DFT results

formula, symmetry, theory, volume [Å³/atom], experimental value
LiTl(SeO4)2, "C2/m, #12", DFT (r2SCAN), 13.3, -
Sr2RhPtZn, "Imm2, #44", DFT (r2SCAN), 22.9, -
Cs2RbCdF5, Immm, DFT (r2SCAN), 22.0, -
Y4InCBi, "Cmcm, #63", DFT (r2SCAN), 26.6, -
Li4PtHfO6, "C2, #5", DFT (r2SCAN), 9.6, -
Ca5Mg4In4, "I4/m, #87", DFT (r2SCAN), 28.7, -
Zr4PtZn3, Pmm2, DFT (r2SCAN), 18.9, -
KAu4Sn2, "I-4c2, #120", DFT (r2SCAN), 23.6, volume = 22.86 Å³/atom (diffraction)